C5H11NO5 (Cc)
functional: CHGNet 0.3.0+D3(BJ) (machine-learned potential)
volume: 8 Å³ per atom
lab value: volume 8.36 Å³/atom (122 K, diffraction)

Ag2 Au1 Ba3 Mg6 Pt3 (No. 42), ε_biax = +1.5% in the (010) plane
functional: DFT-PBEsol
energy relative to the unstrained cell: 2.901 meV/atom
mean in-plane stress, positive in tension: 1.268 GPa

Cs2 F6 Re1 (No. 164)
functional: rSCAN
largest spin moment on one atom: 1.537 μB

BaCuBiS3 (P21/m), +0.75% uniaxial strain along [010]
functional: DFT-PBEsol
energy relative to the unstrained cell: 0.335 meV/atom
uniaxial stress, positive in tension: 0.628 GPa

Al5 Co1 Ni1 Ta1 (No. 25)
functional: MACE-MPA-0 (machine-learned potential)
volume: 14 Å³ per atom

Be3 Mg1 Se4 (No. 215), ε_biax = +3% in the (001) plane
functional: TASK
electron effective mass: 0.43 electron masses

Hg4 S1 Se3 (No. 6)
functional: rev-vdW-DF2
volume: 27 Å³ per atom

La3YLu2O9 (P3m1)
functional: DFT-HSE06
volume: 15 Å³ per atom

Al1 Fe4 Si2 V1 (No. 166), ordered, space group R3̄m, 50% unlike pairs
functional: vdW-DF2
remark: doubtful: it includes the strain energy of another functional's geometry
formation energy: -0.3 eV per atom

HgMg4SSe4 (R3m)
functional: DFT-r2SCAN
hole mass (harmonic mean over directions): 0.377 m_e

Co5 Mo1 Nb6 (No. 71)
functional: SevenNet-0 (machine-learned potential)
formation energy: 0.0 eV per atom

NiPd (Pmma), at 9 GPa
functional: PBEsol+DMFT
largest lasting moment of a d shell in the paramagnet: 0.590 μB
largest instantaneous moment of a d shell: 1.051 μB
mass enhancement of the quasiparticles: 2.552

Cd3 Hg2 S3 Te2 (No. 119)
functional: PET-OMAD-S (machine-learned potential)
lowest optical phonon at the zone centre (negative if imaginary): 14.90 cm⁻¹

C54-TiSi₂
functional: DFT-HSE06
calculated band gap: 0.0 eV
lab value: band gap 0 eV (face-centred orthorhombic, a metal, no gap)

gamma''-NbNi₃ (No. 139), ε_biax = -1.5% in the (001) plane
functional: DFT-PBEsol
density of states within about 0.2 eV of the Fermi level: 0.408 states/eV per atom
mean Fermi velocity: 4.086 10⁵ m/s
energy relative to the unstrained cell: 6.439 meV/atom
mean in-plane stress, positive in tension: -5.641 GPa

Be1 Pb3 S4 (No. 166)
functional: BEEF-vdW
remark: doubtful: it includes the strain energy of another functional's geometry
formation energy: -0.4 eV per atom

WP2 (Cmc21), +4.5% shear strain between [001] and [100]
functional: MACE-MPA-0 (machine-learned potential)
energy relative to the unstrained cell: 13.51 meV/atom
shear stress: 6.510 GPa

C1 O2 (No. 180)
functional: DFT-HSE06
volume: 8 Å³ per atom
lab value: C1 O2 (Pa-3): volume 14.82 Å³/atom (150 K, diffraction)

C2 Cr3 Hf1 N2 (No. 12)
functional: PBEsol+DMFT
largest lasting moment of a d shell in the paramagnet: 0.493 μB
largest instantaneous moment of a d shell: 1.956 μB
mass enhancement of the quasiparticles: 1.545

Br6 Ge2 Sr1 (No. 12)
functional: DFT (LDA)
formation energy: -1.4 eV per atom

Na2Ba2UO2S4 (P-1), +1.2% uniaxial strain along [001]
functional: DFT-r2SCAN
calculated smallest direct gap: 1.440 eV

PdGeS (Pca21), -0.75% biaxial strain in the (010) plane
functional: optPBE-vdW
onset of strong absorption (10 per μm): 0.786 eV
reflectance at 589 nm: 55.54 %
refractive index at 589 nm: 4.492
extinction coefficient at 589 nm: 3.202
refractive index at 193 nm: 1.363
extinction coefficient at 193 nm: 1.615

Al4 As1 Ga2 P5 (No. 8), (001) in-plane biaxial strain of +3%, no out-of-plane cell relaxation
functional: mBJ
hole mass (harmonic mean over directions): 0.358 m_e

Fe5 Ni1 Pt4 (No. 47), ε_biax = +1.2% in the (001) plane
functional: DFT-PBEsol
lattice constant a: 2.695 Å
lattice constant b: 3.720 Å
lattice constant c: 13.14 Å
density: 14.10 g/cm³
mean distance to the nearest neighbour: 2.568 Å
shortest distance from Ni to its first shell of neighbours: 2.524 Å

H6 Ni1 Pb1 (No. 166), (101̄0) in-plane biaxial strain of +2.4%, no out-of-plane cell relaxation
functional: HSE06+BSE
refractive index at 589 nm with excitons: 3.318

Cr5 V3 (No. 123), ε_biax = -1% in the (110) plane
functional: SevenNet-0 (machine-learned potential)
volume: 12 Å³ per atom

As4 Co3 Ir1 Ti4 (No. 215)
functional: DFT-HSE06
remark: doubtful: two programs disagree under PBEsol
extinction coefficient at 589 nm: 0.014

Fe1 Ge1 Sc1 (No. 139), collinear AFM, moments changing sign from one (001) plane to the next
functional: PBEsol+SOC
magnetic moment: 0.0 μB per atom

As1 C2 Fe4 Se1 (No. 187)
functional: GAM
remark: doubtful: it relaxed to a cell whose proportions differ from the given one's by over 8%
calculated band gap: 0.0 eV

layered perovskite Sr₂MoO₄ (No. 139), under +2.4% shear between [110] and [001]
functional: DFT-PBEsol
calculated band gap: 0.0 eV
lab value: unstrained Sr2MoO4 (I4/mmm): band gap 0 eV (a metal, no gap)

Ti2MoGe2Si4 (C222)
functional: mBEEF
density of states within about 0.2 eV of the Fermi level: 0.292 states/eV per atom

Fe1 Ta7 (No. 229)
functional: PET-OMat-S (machine-learned potential)
bulk modulus: 186 GPa